Crystal  Space group  Method  V/N [Å³ per atom]  experiment
Ra2SrHf3O9  No. 194  r²SCAN  15  -
Heusler Co2VSn  -  r²SCAN  13  volume 13.46 Å³/atom (diffraction)
rock-salt SrTe  No. 225  r²SCAN  38  -
CdBrCl  No. 62  r²SCAN+D4  27  -
Li5Cd  No. 189  r²SCAN  19  -
LiGaSe2  No. 122  r²SCAN  23  LiGaSe2 (Pna21): volume 22.98 Å³/atom (diffraction)
Li3In  No. 225  r²SCAN  18  -
Cs2GeBrCl3  No. 44  r²SCAN+rVV10  35  -
CaF2-type PtAl2  -  r²SCAN  17  volume 17.20 Å³/atom (diffraction)
WReAl  No. 123  r²SCAN  15  -
Ca2NiCd  No. 63  r²SCAN  24  -
Mg3P2  P-4m2  HSE  22  Mg3P2 (Pn-3m): volume 20.75 Å³/atom (diffraction)